Simulation summary

Compound	Symmetry	Case	experiment	Theory	Average volume per atom [Å³/atom]
hexagonal close-packed Ir	-	-	Ir (Fm-3m): volume 14.15 Å³/atom (diffraction)	HSE06	14.0
Al3AsSb2	P3m1, No. 156	biaxially strained by -0.8% in the (0001) plane	-	r2SCAN	26.9
TaTiVN3	P-6, No. 174	-	-	r²SCAN+SOC	10.4
Rh6ZnGaSn4	P6/mmm	-	-	HSE06	18.6
AgTlGeBr6	P312, No. 149	-	-	BLYP	37.3
Ni3In	Pm-3m, No. 221	-	-	HSE06	12.9
CsCl-type RhY	-	-	volume 19.77 Å³/atom (diffraction)	LDA	18.8
GeSi5	C2/m, No. 12	-	-	GFN1-xTB (tight binding)	22.4
ordered In0.5Al2.5N2Sb	R3, No. 146	-	-	PET-OMat-S (machine-learned potential)	18.1
ordered Hf0.5Ti0.5Te2	P2/m, No. 10	P = 3 GPa	-	r²SCAN+D3(BJ)	26.6
NiAu	P4/nmm, No. 129	P = 8 GPa	-	PBEsol	13.2
TaCuGeSi	P4/nmm	-	-	HSEsol	14.2
AgCuSn2	P4/mmm	-	-	PET-MAD-S 1.6 (machine-learned potential)	20.0
PtIr2	P-3m1, No. 164	-	-	LDA	14.1
Pd2InF8	C2/m, No. 12	uniaxial strain ∥ [010]: +0.5%	-	PET-MAD-S 1.6 (machine-learned potential)	13.6
bromellite (BeO)	-	uniaxial strain ∥ [0001]: -0.75%	unstrained BeO (P63mc): volume 6.90 Å³/atom (diffraction)	WC	6.9
ZnCd3STe3	R3m	-	-	r2SCAN	31.0
Rh3Mg2In	P4/mmm	-	-	r²SCAN+D3(BJ)	15.1
ordered In0.8Ga0.2P0.6Sb0.4	R3m, No. 160	biaxially strained by +0.8% in the (11-20) plane	-	PET-OMAD-S (machine-learned potential)	28.0
ordered Hf0.25Zr0.75VGe	I4mm, No. 107	-	-	HSE06	16.6
SrGaAlS4	P4/nbm, No. 125	-	-	r²SCAN+D3(BJ)-ATM	23.2
Li2GaBS4	I-4	-	-	PET-OMat-S (machine-learned potential)	17.7
ordered LiIn0.5Al0.5Se0.5S1.5	Cm, No. 8	-	-	r²SCAN+D3(BJ)-ATM	21.5
Ru2PtAl3	Cmmm, No. 65	P = 3 GPa	-	SCAN	13.0